Calculated properties

Q: What does DFT-r2SCAN give for ZnRuH2 (R-3m)?
A: The volume is 8 Å³ per atom.

Q: What does DFT-r2SCAN give for Rb4SrCd4O7 (C2/c)?
A: The volume is 19 Å³ per atom.

Q: What does DFT-r2SCAN give for BeRu2 (I4/mmm)?
A: The volume is 12 Å³ per atom.

Q: What does DFT-r2SCAN give for LuTlO2 (R-3m)?
A: The volume is 16 Å³ per atom.

Q: What does DFT-r2SCAN give for ScRh2In (P4/mmm)?
A: The volume is 16 Å³ per atom.

Task: estimate the r2SCAN+rVV10 result for Sn2Pb2Cs2O7 (P-3m1).
Answer: volume 22 Å³ per atom

Task: estimate the HSE06+D3 result for Pb2AgBr5 (C2/c).
Answer: volume 28 Å³ per atom
Measurements on it find a volume of 29.22 Å³/atom (diffraction).

Q: What does optB86b-vdW give for MgInBr3 (R-3)?
A: The volume is 32 Å³ per atom.
In the lab, MgInBr3 (Pnma) shows a volume of 28.69 Å³/atom (diffraction).

Q: What does DFT-PBEsol give for Ni2LaSb2 (P4/nmm)?
A: The volume is 20 Å³ per atom.

Q: What does r2SCAN+rVV10 give for Sc2SbCl2 (P-3m1)?
A: The volume is 24 Å³ per atom.

Q: What does r2SCAN+rVV10 give for PdCs2As2 (Cmcm)?
A: The volume is 33 Å³ per atom.

Task: estimate the r2SCAN+rVV10 result for Mn2Cs3GeCl9 (Amm2).
Answer: volume 27 Å³ per atom